{"compound": "YAgAu2 intermetallic", "space_group": "I4/mmm", "method": "DFT-r2SCAN", "cell volume per atom [Å³ per atom]": 20.2}
{"compound": "B1 aluminum nitride", "system": "+0.5% equibiaxial strain in (001)", "method": "vdW-DF3-opt1", "cell volume per atom [Å³ per atom]": 8.4, "experiment": "unstrained AlN (P63mc): volume = 10.43 Å³/atom (diffraction)"}
{"compound": "SrYIr4 intermetallic", "space_group": "F-43m", "method": "r²SCAN-L", "cell volume per atom [Å³ per atom]": 18.7}
{"compound": "Rb2KInI3Br", "space_group": "Pm", "method": "PET-OMat-S (machine-learned potential)", "cell volume per atom [Å³ per atom]": 46.8}